Calculated properties

compound	space group	case	method	remark	net magnetization [μB per atom]	experiment
CrCo2PtN	P4/mmm	-	BEEF-vdW	-	1.04	-
Fe4ZnGa	C2/m	spins up-up-down	DFT-r2SCAN	-	0.61	-
CdCoC₄N₄Se₄	I4̄, No. 82	-	DFT-r2SCAN	-	0.21	-
TaNbMn₂Ni₄	P4/mmm, No. 123	ε_[001] = +1%, uniaxial	DFT-PBEsol	-	0.57	-
NbFePd₄	Cmmm, No. 65	-	v2-sregTM	-	0.00	-
VCu7Ge2	I4/mmm	on the lattice of VPt7Ge2	DFT-PBEsol	-	0.30	-
MnAlSn	P4/nmm, No. 129	-	TASK	-	1.02	-
NbCo₂	P6₃/mmc, No. 194	-1.5% strain along [0001], no Poisson relaxation	AM05	-	0.26	-
Co3NiCu2	P4mm	+0.5% biaxial strain in the (001) plane	DFT (LDA)	-	0.87	-
Fe₄Co₄SiGe₃	P1̄, No. 2	-	DFT-PBEsol	-	0.82	-
MnFe₂Ni	P4/mmm, No. 123	under biaxial strain of +1.6% in the (001) plane	OFR2	doubtful	0.79	-
Sr₂CaCoS₆	P2₁/c, No. 14	ferromagnetic	DFT-HSE06	-	0.10	-
VPtSSe₃	P3m1, No. 156	-	DFT-PBEsol	-	0.20	-
ZrNb₃CrN₅	Imm2, No. 44	-	DFT-PBEsol	-	0.15	-
HfTiCoIn	P4mm	+1% uniaxial strain along [110]	DFT-PBEsol	-	0.02	-
magnetite (ferroferric oxide)	Fd3̄m, No. 227	+3% [110]/[001] shear strain	DFT-HSE06	-	0.57	unstrained Fe3O4 (inverse spinel, Fd-3m): saturation moment per atom 0.586 μB (low temperature)
awaruite (Ni₃Fe)	-	under biaxial strain of +4.5% in the (111) plane	DFT-r2SCAN	-	1.34	unstrained Fe0.25Ni0.75 (Pm-3m): saturation moment per atom 1.22 μB (single crystal, 300 K, atomically ordered, volume magnetization)
MgAu₂CoC	P4/mmm, No. 123	-	MS2	-	0.31	-
Ca₂CrSbO₆	C2/m, No. 12	-	DFT-r2SCAN	-	0.30	Ca2CrSbO6 (P21/c): saturation moment per atom 0.236 μB (powder, 5 K, magnetometry)
TiVSn₂S₈	P2/m, No. 10	under biaxial strain of +2% in the (001) plane	rev-vdW-DF2	-	0.05	-
NpBi	Fm-3m	-	PBEsol+SOC	-	1.80	-
Ba3CaCo2O8	P-3m1	-	DFT (LDA)	not the ground state	0.70	-
A-type Eu2O3	P-3m1	-	DFT-r2SCAN	-	2.40	-
Nb₅Fe	P4/mmm, No. 123	-	DFT-PBEsol	-	0.09	-